DFT results

Crystal, Symmetry, System, experimental value, Method, Result
CaCo2RuB2, Cmmm, no spin, -, DFT-r2SCAN, density 6.78 g cm⁻³; atomisation energy per atom 5.27 eV/atom; total DOS at the Fermi energy 0.555 per eV per atom
BaPb2O4, C2/m, -, -, DFT-r2SCAN, net magnetic moment μ 0.0 μB/atom
monoclinic ordered Na0.5Li0.5Sb2, C2/m, -, -, DFT-HSE06, E_f -0.2 eV/atom
monoclinic BaSrMnGaO5, Cm, -, -, r2SCAN+U+rVV10, calculated lowest direct bandgap 1.38 eV
hexagonal U5Co6B2, P6/mmm, -, -, DFT-r2SCAN, E_f -0.1 eV/atom
rhombohedral Sr2ThP2, R-3m, -, -, r2SCAN+rVV10, calculated E_gap 0.0 eV
rhombohedral ordered GeSe0.5S0.5, R3m, -, "GeSe0.5S0.5 (alloy, Pnma): band gap 1.38 eV (polarised absorption and photoreflectance)", DFT-HSE06, calculated E_gap 0.5 eV
orthorhombic Cs2Pt3S4, Fmmm, -, -, r2SCAN+rVV10, E_f -0.9 eV/atom
monoclinic Mn5O8(OH)2, Cm, -, -, "PET-OMat, quasi-harmonic to first order (on a structure that the potential relaxed and DFT didn't)", direction-averaged linear CTE at 300 K (MLIP) 8.5 ×10⁻⁶ K⁻¹; mean linear thermal expansion coefficient from 300 to 1000 K predicted by a machine-learning potential 10.5 ×10⁻⁶ K⁻¹; average Grüneisen parameter at 300 K from a machine-learning potential 1.12
monoclinic strontium iron tungstate, -, -, -, DFT-PBE, density 6.68 g cm⁻³; energy relative to competing phases 40 meV per atom; atomisation energy per atom 5.90 eV/atom; total DOS at the Fermi energy 0.24 per eV per atom
cubic HfCo3, Pm-3m, -, -, DFT-PBE, volume per atom 13 Å3/atom
orthorhombic Cu3BrCl2, Cmc21, -, -, r2SCAN+rVV10, net magnetic moment μ 0.0 μB/atom
cubic MnNbF6, Fm-3m, -, -, r2SCAN+U, density 3.17 g cm⁻³; energy relative to competing phases 7 meV per atom
tetragonal Cs4Au3F, I-4m2, -, -, DFT-HSE06, calculated E_gap 1.8 eV
hexagonal Ni2RhPtSi2, P-62m, -, -, DFT-r2SCAN, volume per atom 12 Å3/atom
thortveitite-type indium disilicate, -, -, -, DFT-r2SCAN, E_f -2.5 eV/atom
tetragonal YTeCl, P4/nmm, -, -, DFT-HSE06, calculated lowest direct bandgap 1.20 eV
tetragonal Rb2KOsO4, I4/mmm, -, -, DFT-r2SCAN, volume per atom 19 Å3/atom
hexagonal YbMgIn, P-62m, -, -, DFT-r2SCAN, volume per atom 26 Å3/atom
orthorhombic Bi2MoO6, Cmce, -, "Bi2MoO6 (Pca21): band gap 2.7 eV (direct, approximate)", DFT-HSE06, calculated E_gap 1.0 eV
AuICl, I-42d, -, -, rev-vdW-DF2, volume per atom 30 Å3/atom
perovskite potassium vanadium trifluoride, -, -, -, PBE0, "maximum magnetic moment on an individual atom 2.27 μ_B; saturation magnetic polarisation Js 0.00 T; lowest energy among non-FM spin configurations, referenced to FM -34 meV per magnetic atom"
triclinic CoCrVO7, P-1, -, -, r2SCAN+U, density 3.35 g cm⁻³; energy relative to competing phases 88 meV per atom
orthorhombic LaPtGe, Pnma, without spin polarization, -, DFT-r2SCAN, volume per atom 22 Å3/atom